Calculated properties

B2 TiCo (space group Pm-3m, No. 221) by MACE-MPA-0 (machine-learned potential) => atomic volume 13.3 A^3/atom
trigonal TaReS₂Se₂ (space group P3m1, No. 156) by PBE+D3(BJ) => atomic volume 19.0 A^3/atom
monoclinic Sc₂In₃BN₆ (space group Cm, No. 8) by PET-OMat-S (machine-learned potential) => atomic volume 13.7 A^3/atom
monoclinic ordered Ga₀.₂₅Al₀.₇₅As (space group Cm, No. 8), Cm ordered phase, 46% dissimilar pairs by GFN1-xTB (tight binding) => atomic volume 22.2 A^3/atom
tetragonal PbTiO3 (space group P4mm) by DFT-LDA => atomic volume 12.0 A^3/atom; vs experimental value: volume 12.66 Å³/atom (90 K, diffraction)
rhombohedral zirconium niobium carbide ZrNbC₂ (space group R-3m, No. 166) by PET-OMAD-S (machine-learned potential) => atomic volume 11.8 A^3/atom
tetragonal potassium barium iodide KBaI₃ (space group P4/mbm, No. 127) by r2SCAN meta-GGA => atomic volume 55.0 A^3/atom
monoclinic Sn₃Ge₈C (space group Pm, No. 6) by PBE+D3 => atomic volume 24.5 A^3/atom
orthorhombic cesium telluride Cs₂Te (space group Fdd2, No. 43) by DFT-LDA => atomic volume 49.1 A^3/atom
orthorhombic manganese nickel nitride Mn₂Ni₂N (space group Cmmm, No. 65) by DFT (PBE) => atomic volume 10.7 A^3/atom
rhombohedral ordered HgS₀.₆Se₀.₄ (space group R3m, No. 160) by r2SCAN meta-GGA => atomic volume 27.6 A^3/atom
defect chalcopyrite CdGa₂Te₄ (space group I-4, No. 82) by DFT (PBE) => atomic volume 33.7 A^3/atom; vs experimental value: volume 31.32 Å³/atom (diffraction)
trigonal hafnium niobium nitride Hf₅NbN₆ (space group P-3m1, No. 164), (0001) plane strained biaxially by +1% by SCAN => atomic volume 11.4 A^3/atom
Pd by TPSS => atomic volume 14.9 A^3/atom; vs experimental value: volume 14.75 Å³/atom (diffraction)
orthorhombic rubidium calcium iodide RbCaI₃ (space group Pnma, No. 62) by DFT (PBEsol) => atomic volume 40.3 A^3/atom
2H-AuAlO₂, (0001) plane strained biaxially by +1% by SevenNet-0 (machine-learned potential) => atomic volume 11.7 A^3/atom